Task: estimate the GFN1-xTB (tight binding) result for Ge11Si [No. 156].
Answer: single-crystal elastic constant C44 27.67 GPa

Task: estimate the SevenNet-l3i5 (machine-learned potential) result for AlCo2Ta [No. 123] (remark: doubtful: it relaxed to a cell whose proportions differ from the given one's by over 8%).
Answer: single-crystal elastic constant C44 96.12 GPa, isotropic Poisson ratio (VRH) 0.372, longitudinal wave velocity of the polycrystalline aggregate 5.096 km/s, v_t (polycrystal) 2.300 km/s and Debye temperature derived from elastic moduli 328.7 K

Q: What does PET-OMat-S (machine-learned potential) give for Pd3Ag5 [No. 139]?
A: The single-crystal elastic constant C44 is 57.58 GPa.

Q: What does optB88-vdW give for barium-I?
A: The single-crystal elastic constant C44 is 10.77 GPa, the isotropic Poisson ratio (VRH) is 0.230, the longitudinal wave velocity of the polycrystalline aggregate is 2.140 km/s, the v_t (polycrystal) is 1.268 km/s and the Debye temperature derived from elastic moduli is 106.8 K.
Experimentally, it has a C44 of 9.5 GPa (single crystal), a Poisson's ratio of 0.28 (bcc), a longitudinal speed of sound of 2080 m/s (295 K), a transverse speed of sound of 1160 m/s (295 K) and a Debye temperature of 110 K (compiled low-temperature limit).

Task: estimate the PET-OMat-S+D3(BJ) (machine-learned potential) result for In2Sc3Y2N7 [No. 160].
Answer: single-crystal elastic constant C44 95.39 GPa, isotropic Poisson ratio (VRH) 0.247, longitudinal wave velocity of the polycrystalline aggregate 7.332 km/s, v_t (polycrystal) 4.248 km/s and Debye temperature derived from elastic moduli 604.4 K

Task: estimate the PET-OMat-S (machine-learned potential) result for NbSi2C3 [No. 119].
Answer: single-crystal elastic constant C44 38.34 GPa, isotropic Poisson ratio (VRH) 0.351, longitudinal wave velocity of the polycrystalline aggregate 7.959 km/s, v_t (polycrystal) 3.815 km/s and Debye temperature derived from elastic moduli 561.2 K

Task: estimate the DFT-PBEsol result for TiN [Fm-3m] (at 9 GPa).
Answer: single-crystal elastic constant C44 179.3 GPa, isotropic Poisson ratio (VRH) 0.233, longitudinal wave velocity of the polycrystalline aggregate 10.55 km/s, v_t (polycrystal) 6.226 km/s and Debye temperature derived from elastic moduli 986.1 K
Measurements on TiN (B1, Fm-3m) at ambient pressure find a Debye temperature of 636 K (calorimetric, computed per mole of metal atoms only, low-temperature specific heat). Measurements on TiN (Fm-3m) at ambient pressure find a Poisson's ratio of 0.25, a longitudinal speed of sound of 9.4 km/s (Brillouin scattering) and a transverse speed of sound of 5.72 km/s (Brillouin scattering). Measurements on TiN (cubic, Fm-3m) at ambient pressure find a C44 of 163 GPa.

Q: What does DFT (LDA) give for Pb2ZnSe3 [P-3m1]?
A: The single-crystal elastic constant C44 is 31.92 GPa, the isotropic Poisson ratio (VRH) is 0.354, the longitudinal wave velocity of the polycrystalline aggregate is 3.384 km/s, the v_t (polycrystal) is 1.609 km/s and the Debye temperature derived from elastic moduli is 187.3 K.

Task: estimate the PET-MAD-S 1.6 (machine-learned potential) result for In2NP [No. 156].
Answer: single-crystal elastic constant C44 27.29 GPa

Task: estimate the SevenNet-0 (machine-learned potential) result for MnCo3 [P-6m2].
Answer: single-crystal elastic constant C44 83.24 GPa, isotropic Poisson ratio (VRH) 0.303, longitudinal wave velocity of the polycrystalline aggregate 6.003 km/s, v_t (polycrystal) 3.190 km/s and Debye temperature derived from elastic moduli 486.9 K

Q: What does PET-OMAD-S (machine-learned potential) give for ordered Ti0.5Zr0.5C [No. 123]?
A: The single-crystal elastic constant C44 is 115.5 GPa, the isotropic Poisson ratio (VRH) is 0.233, the longitudinal wave velocity of the polycrystalline aggregate is 8.379 km/s, the v_t (polycrystal) is 4.943 km/s and the Debye temperature derived from elastic moduli is 724.3 K.

Q: What does DFT-PBEsol give for Cu (copper) [No. 225]?
A: The single-crystal elastic constant C44 is 104.0 GPa.
Experimentally, it has a C44 of 75.42 GPa (295 K, reviewed average of published adiabatic measurements).

Q: What does DFT-PBE give for CuZnO2 [No. 123]?
A: The single-crystal elastic constant C44 is -1.84 GPa.

Task: estimate the MACE-MPA-0 (machine-learned potential) result for NbMo2N3 [P-3m1].
Answer: single-crystal elastic constant C44 165.3 GPa, isotropic Poisson ratio (VRH) 0.292, longitudinal wave velocity of the polycrystalline aggregate 8.429 km/s, v_t (polycrystal) 4.567 km/s and Debye temperature derived from elastic moduli 697.4 K

Q: What does MACE-MPA-0 (machine-learned potential) give for VNb2CN2 [I4mm]?
A: The single-crystal elastic constant C44 is 80.75 GPa, the isotropic Poisson ratio (VRH) is 0.322, the longitudinal wave velocity of the polycrystalline aggregate is 7.572 km/s, the v_t (polycrystal) is 3.879 km/s and the Debye temperature derived from elastic moduli is 590.0 K.

Q: What does PET-OMat-S (machine-learned potential) give for ordered Sn0.5Ge0.25Si0.25 [No. 156]?
A: The single-crystal elastic constant C44 is 26.99 GPa, the isotropic Poisson ratio (VRH) is 0.231, the calculated Vickers hardness (empirical relation) is 4.762 GPa, the longitudinal wave velocity of the polycrystalline aggregate is 4.312 km/s, the v_t (polycrystal) is 2.552 km/s and the Debye temperature derived from elastic moduli is 274.0 K.

Q: What does SevenNet-0 (machine-learned potential) give for SnPb2Se3 [No. 164]?
A: The single-crystal elastic constant C44 is 32.24 GPa, the isotropic Poisson ratio (VRH) is 0.310, the longitudinal wave velocity of the polycrystalline aggregate is 3.031 km/s, the v_t (polycrystal) is 1.591 km/s and the Debye temperature derived from elastic moduli is 171.8 K.

Task: estimate the CHGNet 0.3.0 (machine-learned potential) result for Be2MgP2 [No. 164].
Answer: single-crystal elastic constant C44 7.00 GPa, isotropic Poisson ratio (VRH) 0.100, longitudinal wave velocity of the polycrystalline aggregate 4.070 km/s, v_t (polycrystal) 2.713 km/s and Debye temperature derived from elastic moduli 362.9 K

Q: What does PET-OMAD-S+D3(BJ) (machine-learned potential) give for In3GaSe3S [P3m1]?
A: The single-crystal elastic constant C44 is 11.07 GPa and the isotropic Poisson ratio (VRH) is 0.291.

Q: What does SevenNet-0 (machine-learned potential) give for TaNbC2 [P-3m1]?
A: The single-crystal elastic constant C44 is 136.3 GPa.

Task: estimate the PET-OMAD-S+D3(BJ) (machine-learned potential) result for ordered GaTe0.5Se0.5 [No. 187].
Answer: single-crystal elastic constant C44 12.96 GPa and isotropic Poisson ratio (VRH) 0.265

Task: estimate the MACE-MPA-0 (machine-learned potential) result for LiAuB2C2 [P-3m1] (remark: doubtful: it relaxed to a cell whose proportions differ from the given one's by over 8%).
Answer: single-crystal elastic constant C44 3.01 GPa

Task: estimate the SevenNet-l3i5 (machine-learned potential) result for ScInO3 [No. 156].
Answer: single-crystal elastic constant C44 59.04 GPa, isotropic Poisson ratio (VRH) 0.392, longitudinal wave velocity of the polycrystalline aggregate 5.299 km/s, v_t (polycrystal) 2.235 km/s and Debye temperature derived from elastic moduli 326.5 K

Q: What does DFT-PBEsol give for half-Heusler NiHfSi?
A: The single-crystal elastic constant C44 is 93.62 GPa, the isotropic Poisson ratio (VRH) is 0.264, the longitudinal wave velocity of the polycrystalline aggregate is 5.602 km/s, the v_t (polycrystal) is 3.172 km/s and the Debye temperature derived from elastic moduli is 419.3 K.

Q: What does SevenNet-l3i5 (machine-learned potential) give for GaSc6Te2 [No. 189]?
A: The single-crystal elastic constant C44 is 30.80 GPa, the isotropic Poisson ratio (VRH) is 0.350, the longitudinal wave velocity of the polycrystalline aggregate is 4.662 km/s, the v_t (polycrystal) is 2.240 km/s and the Debye temperature derived from elastic moduli is 264.4 K.

Task: estimate the PET-OMAD-S (machine-learned potential) result for TaP (tantalum phosphide) [No. 109].
Answer: single-crystal elastic constant C44 106.4 GPa, isotropic Poisson ratio (VRH) 0.272, longitudinal wave velocity of the polycrystalline aggregate 5.519 km/s, v_t (polycrystal) 3.088 km/s and Debye temperature derived from elastic moduli 410.9 K

Task: estimate the PET-OMat-S (machine-learned potential) result for Ni3Co3Cu2 [No. 115].
Answer: single-crystal elastic constant C44 112.5 GPa

Q: What does DFT-PBEsol give for ZrMoN2 [P-3m1]?
A: The single-crystal elastic constant C44 is 234.5 GPa.

Q: What does PET-OMat-S (machine-learned potential) give for Ga2FeMoGe2 [No. 115]?
A: The single-crystal elastic constant C44 is 58.69 GPa.

Task: estimate the PW91 result for Fe [Fm-3m] (remark: doubtful).
Answer: single-crystal elastic constant C44 184.9 GPa, isotropic Poisson ratio (VRH) 0.307, longitudinal wave velocity of the polycrystalline aggregate 7.210 km/s, v_t (polycrystal) 3.805 km/s and Debye temperature derived from elastic moduli 583.0 K
Experiment gives Fe (Im-3m) a longitudinal speed of sound of 5950 m/s (298 K, electrolytic iron), a transverse speed of sound of 3230 m/s (from measured elastic properties) and a Debye temperature of 467 K (bulk Fe, approximate value). Experiment gives Fe (α, Im-3m) a Poisson's ratio of 0.28 (293 K).

Q: What does DFT-PBEsol give for ordered Sn0.25Si0.25Ge0.5 [No. 115]?
A: The single-crystal elastic constant C44 is 50.18 GPa.

Q: What does PBE+D3 give for InLi3 [No. 225]?
A: The single-crystal elastic constant C44 is 28.04 GPa and the isotropic Poisson ratio (VRH) is 0.250.